* SnGeSe2 in Pmc21, sheet, 1 layer: SCAN (remark: doubtful) E_vac − E_CBM 3.68 eV
* δ-TiH2 in Fm-3m, (111) surface, 23.0 Å film: LDA computed energy gap 0.00 eV; vs observed: bulk TiH2 (Fm-3m): band gap 0 eV (metallic, no gap)